trigonal As3B4Ga2Sb3 (P3m1, #156) / PET-OMAD-S+D3(BJ) (machine-learned potential) / C44: 47.28 GPa / ν_VRH: 0.248 / Vickers hardness predicted by an empirical model: 8.562 GPa / longitudinal sound velocity vl (polycrystalline): 5.356 km/s / isotropic aggregate VS: 3.100 km/s / Debye characteristic temperature from elastic data: 390.0 K
rhombohedral BiLuO3 (R3c, #161) / MACE-MPA-0 (machine-learned potential) / C44: 36.81 GPa / ν_VRH: 0.313 / longitudinal sound velocity vl (polycrystalline): 3.740 km/s / isotropic aggregate VS: 1.952 km/s / Debye characteristic temperature from elastic data: 261.5 K
trigonal Fe3Ni2Pt (P3m1, #156) / SevenNet-l3i5 (machine-learned potential) / C44: 42.02 GPa / ν_VRH: 0.362 / longitudinal sound velocity vl (polycrystalline): 4.985 km/s / isotropic aggregate VS: 2.319 km/s / Debye characteristic temperature from elastic data: 344.2 K
tetragonal FePt6Zn (P4/mmm, #123) / MACE-MPA-0 (machine-learned potential) / C44: 106.3 GPa / ν_VRH: 0.336 / longitudinal sound velocity vl (polycrystalline): 4.327 km/s / isotropic aggregate VS: 2.150 km/s / Debye characteristic temperature from elastic data: 290.9 K
TiCu2Pt (P4/mmm) / PET-OMat-S (machine-learned potential) / C44: 42.99 GPa / ν_VRH: 0.396 / longitudinal sound velocity vl (polycrystalline): 4.228 km/s / isotropic aggregate VS: 1.752 km/s / Debye characteristic temperature from elastic data: 244.9 K
trigonal Ba3CaGe2O8 (P-3m1, #164) / MACE-MPA-0 (machine-learned potential) / C44: 37.02 GPa / ν_VRH: 0.281 / longitudinal sound velocity vl (polycrystalline): 4.822 km/s / isotropic aggregate VS: 2.659 km/s / Debye characteristic temperature from elastic data: 344.8 K
cubic cesium lead tribromide / r²SCAN / C44: 4.86 GPa / ν_VRH: 0.309 / longitudinal sound velocity vl (polycrystalline): 2.696 km/s / isotropic aggregate VS: 1.417 km/s / Debye characteristic temperature from elastic data: 136.0 K; vs expt.: C44 2.45 GPa (at 420 K, by inelastic neutron scattering, on a single crystal)
trigonal Cr5W4 (P-3m1, #164) / PET-OMat-S (machine-learned potential) / C44: 130.6 GPa / ν_VRH: 0.300 / longitudinal sound velocity vl (polycrystalline): 5.580 km/s / isotropic aggregate VS: 2.982 km/s / Debye characteristic temperature from elastic data: 414.7 K
KNaBeGeBr6 (R3) / PET-MAD-S 1.6+D3(BJ) (machine-learned potential) / C44: 4.69 GPa / ν_VRH: 0.384 / longitudinal sound velocity vl (polycrystalline): 2.379 km/s / isotropic aggregate VS: 1.033 km/s / Debye characteristic temperature from elastic data: 109.3 K
hexagonal TaW2 (P6_3/mmc, #194) / SevenNet-0 (machine-learned potential) / C44: 33.83 GPa / ν_VRH: 0.415 / longitudinal sound velocity vl (polycrystalline): 4.205 km/s / isotropic aggregate VS: 1.600 km/s / Debye characteristic temperature from elastic data: 208.4 K
rhombohedral CdGaSbSe (R3m, #160) / vdW-DF2 / C44: 15.57 GPa / ν_VRH: 0.279 / longitudinal sound velocity vl (polycrystalline): 3.482 km/s / isotropic aggregate VS: 1.928 km/s / Debye characteristic temperature from elastic data: 200.1 K
tetragonal CoFe3NiPt (P4mm, #99) / EAM (force field) (remark: doubtful: it relaxed to a cell whose proportions differ from the given one's by over 8%) / C44: 120.5 GPa / ν_VRH: 0.342
trigonal Co2Cu7 (P-31m, #162) / MACE-MPA-0 (machine-learned potential) / C44: 47.84 GPa / ν_VRH: 0.319 / longitudinal sound velocity vl (polycrystalline): 4.931 km/s / isotropic aggregate VS: 2.541 km/s / Debye characteristic temperature from elastic data: 372.9 K
tetragonal Co2FeNi2Pt (P4mm, #99) / MACE-MPA-0 (machine-learned potential) / C44: 131.6 GPa / ν_VRH: 0.287 / longitudinal sound velocity vl (polycrystalline): 5.490 km/s / isotropic aggregate VS: 3.001 km/s / Debye characteristic temperature from elastic data: 433.9 K
tetragonal Al4GaP5 (I-4m2, #119) / GFN1-xTB (tight binding) / C44: 48.20 GPa / ν_VRH: 0.266 / Vickers hardness predicted by an empirical model: 5.657 GPa / longitudinal sound velocity vl (polycrystalline): 6.782 km/s / isotropic aggregate VS: 3.831 km/s / Debye characteristic temperature from elastic data: 455.3 K
trigonal As2B7InP6 (P3m1, #156) / MACE-MPA-0 (machine-learned potential) / C44: 13.20 GPa / ν_VRH: 0.299